Simulation summary

Task: estimate the GGA-PBEsol result for a Hf-on-Gd substitution in L21 InPd₂Gd (1 out of 8).
Answer: lattice constant a 6.708 Å, mean distance from the doped site to its 8 nearest neighbours 2.749 Å and change in volume per atom -0.982 %

Task: estimate the r²SCAN+rVV10 result for a neutral Cd monovacancy in orthorhombic Zn₂Cd₂SSe₃ [Amm2] (simulation box of 32 atoms) (remark: doubtful: the moment doesn't fit the electron count, so bands are partly filled on this k-mesh).
Answer: net spin moment of the cell 0.866 μB and largest spin moment on one atom 0.209 μB

Q: What does r²SCAN give for a neutral Te monovacancy in tetragonal ordered Mg₀.₂₅Cd₀.₇₅Te [I4̄2m] (supercell size: 32 atoms, reference: pure elements)?
A: The formation energy is 3.2 eV.

Q: What does TM give for neutral antisite Mo on the Ni sublattice in cubic Ni₃Mo [Pm3̄n] (supercell size: 32 atoms, chemical potential limit: Ni-rich) (remark: doubtful: it includes the strain energy of another functional's geometry)?
A: The formation energy is 1.6 eV.

Task: estimate the r²SCAN result for tetragonal V₅Cs₂O₁₃ [I4mm].
Answer: largest spin moment on one atom 0.602 μB

Task: estimate the r²SCAN result for a neutral Se monovacancy in shandite Sn₂Co₃Se₂ (simulation box of 28 atoms).
Answer: density of states within about 0.4 eV of the Fermi level 0.391 states/eV per atom, spin polarisation near the Fermi level -27.21 %, net spin moment of the cell 16.08 μB and largest spin moment on one atom 1.762 μB

Q: What does r²SCAN+rVV10 give for neutral antisite W on the Mo sublattice (site 2 of 2) in orthorhombic ordered W₀.₂₅Mo₀.₇₅Se₂ [Imm2] (supercell size: 24 atoms, reference: pure elements)?
A: The formation energy is 0.4 eV.

Q: What does PET-OMat-S (machine-learned potential) give for a double perovskite OsFeCa₂O₆(010) slab [P2₁/c] (11.0 Å thick layer)?
A: The surface energy is 1.2 J/m².

Task: estimate the GGA-PBEsol result for a triclinic Al₃Ag₇(100) slab [P1̄] (7.8 Å thick layer).
Answer: mean distance to the nearest neighbour 2.646 Å, distance between the film's outermost nuclei 6.668 Å and shortest distance between two atoms 2.611 Å

Task: estimate the PET-OMat-S (machine-learned potential) result for V6CrOs3Ru2 [Immm].
Answer: shear modulus (Hill average) 107.9 GPa, Young's modulus (Hill average) 283.7 GPa, highest zone-centre vibration of the computed cell 295.4 cm⁻¹, energy of mixing from V6CrRu5 and V6CrOs5 in the Immm structure -9.886 meV/atom, Poisson's ratio (Hill average) 0.315 and longitudinal speed of sound in a polycrystal 5.865 km/s

Task: estimate the SevenNet-l3i5 (machine-learned potential) result for a neutral Si vacancy (site 4 of 4) in SnSi7C8 [C2] (48-atom cell, from the pure elements).
Answer: formation energy 6.6 eV

Task: estimate the HSE06+D3(BJ) result for monoclinic Ga₂In₂TeS₅ [Cm].
Answer: onset of strong absorption (10 per μm) 2.996 eV, reflectance at 589 nm 23.05 %, refractive index at 589 nm 2.847, extinction coefficient at 589 nm 0.015, refractive index at 193 nm 2.563 and extinction coefficient at 193 nm 1.977

Q: What does PET-OMat-S (machine-learned potential) give for a neutral C monovacancy in rhombohedral Hf₂CSn [R3̄m] (supercell size: 28 atoms, reference: pure elements)?
A: The formation energy is 3.3 eV.

Task: estimate the vdW-DF3-opt2 result for Au substituting for Mo in ZrMoSi [Pnma] (12.5% Au).
Answer: density of states within about 0.4 eV of the Fermi level 0.496 states/eV per atom

Task: estimate the PET-OMat-S (machine-learned potential) result for FeCo2Ni [P4mm].
Answer: formation energy 0.0 eV per atom

Q: What does HSE06 give for neutral antisite In on the Ni sublattice in trigonal In₂NiPt₃La₂ [P3m1] (supercell size: 32 atoms, reference: pure elements) (remark: doubtful: it includes the strain energy of another functional's geometry)?
A: The formation energy is -0.1 eV.

Q: What does LDA give for rhombohedral Al₂Ga₅P₇ [R3m]?
A: The calculated widest gap near the Fermi level is 1.434 eV and the calculated gap between filled and empty levels is 1.434 eV.

Task: estimate the GGA-PBEsol result for monoclinic Ti₄Sb₄TeSe₃ [C2].
Answer: volume 21 Å³ per atom

Q: What does GGA-PBEsol give for tetragonal BeMgSi₂P₄ [I4̄]?
A: The electron effective mass is 0.42 electron masses.

Task: estimate the optB88-vdW result for a neutral native Ca interstitial in tetragonal Ga₃AgPt₄Ca₂ [P4̄m2] (simulation box of 40 atoms).
Answer: density of states within about 0.4 eV of the Fermi level 0.345 states/eV per atom

Q: What does GGA-PBEsol give for a neutral Au monovacancy (next to 4 Bi, 3 In and 1 Sb) in monoclinic Bi₃In₄Au₄Sb [Cm] (simulation box of 36 atoms)?
A: The mean outward shift of the defect site's first shell of neighbours is -0.140 Å and the largest shift of a host atom is 0.234 Å.

Q: What does PBEsol+D3(BJ) give for a monoclinic SrSeO₃(001) slab [P2₁/m] (12.5 Å thick layer)?
A: The ionization energy is 5.6 eV.

Q: What does r²SCAN give for a rhombohedral TiBaF₆(112̄0) slab [R3̄m] (3.7 Å thick layer)?
A: The surface energy is 0.3 J/m².

Task: estimate the r²SCAN result for an Y-on-vanadium substitution in L12 Pd₃V (1 out of 8).
Answer: lattice constant a 3.906 Å, mean distance from the doped site to its 12 nearest neighbours 2.842 Å and change in volume per atom 1.901 %

Q: What does r²SCAN give for an As-on-O substitution in rhombohedral CuScO₂ (with 12.5% arsenic)?
A: The net spin moment of the cell is 1 μB and the largest spin moment on one atom is 0.211 μB.

Task: estimate the GW (G₀W₀@r²SCAN) result for an α-cristobalite SiO₂(101) slab (4.1 Å thick layer) (remark: doubtful).
Answer: calculated band gap 10.0 eV
Experimentally, bulk SiO2 (amorphous) has a band gap of 9.1 eV.

Q: What does GGA-PBEsol give for rhombohedral AuBa₂S₂Br [R3̄m]?
A: The lattice constant a is 5.043 Å, the lattice constant c is 30.02 Å, the density is 4.639 g/cm³, the mean distance to the nearest neighbour is 2.734 Å and the mean distance from Br to its 12 nearest neighbours is 3.765 Å.

Task: estimate the rev-vdW-DF2 result for monoclinic Ge₂BiSb₃Se₈ [Pm].
Answer: energy of mixing from GeBi2Se4 and GeSb2Se4 in the R3m structure 0.555 meV/atom

Task: estimate the LDA result for an As-on-S substitution (site 2 of 3) in a sheet of Pt₂HfS₃Se₃ (1 out of 9) (remark: doubtful).
Answer: work function 5.7 eV

Q: What does HSEsol give for monoclinic ZnCu₂GeSe₄ [C2]?
A: The calculated band gap is 1.0 eV.
As measured, ZnCu2GeSe4 (I-4) has a band gap of 1.38 eV (powder, diffuse reflectance).

Q: What does HSE06 give for a neutral Se interstitial in CaMg5Se6 [C2/m] (36-atom cell, from the pure elements) (remark: doubtful: it includes the strain energy of another functional's geometry)?
A: The formation energy is 1.9 eV.

Task: estimate the LDA result for a tetragonal NiPt₂W(100) slab [I4/mmm] (3.8 Å thick layer).
Answer: work function 5.4 eV